tetragonal Zn3S2Se (I-4m2, no. 119), (100) in-plane biaxial strain of -0.5% by PBEsol on HSE06 bands with spin–orbit coupling => directionally averaged electron mobility at 300 K 510.0 cm²/Vs, μ_n (∥ strain plane, avg., 300 K) 508.6 cm²/Vs, mobility of electrons along the normal to the strained plane at T = 300 K 512.8 cm²/Vs, one-third of the trace of the hole mobility tensor at 300 K 64.13 cm²/Vs, ⟨μ_h⟩ in the strained plane (300 K) 76.50 cm²/Vs, hole mobility μ_⊥ at 300 K (perpendicular to the strain plane) 39.38 cm²/Vs
tetragonal ordered In0.5Ga0.5As0.5P0.5 (P-4m2, no. 115), uniaxial strain ∥ [001]: -0.75% by PET-OMat-S (machine-learned potential) (remark: without LO-TO splitting) => highest optical phonon frequency at Γ 326 cm⁻¹
zinc blende HgSe, (110) in-plane biaxial strain of -2% by BEEF-vdW => average volume per atom 31.3 Å^3/atom; vs experiment: unstrained HgSe (F-43m): volume 27.98 Å³/atom (diffraction)
CdMoN2 (P63mc), on the lattice of ZnMoN2 by PBEsol+SOC => DOS near E_F (about ±0.2 eV) 0.065 states/eV per atom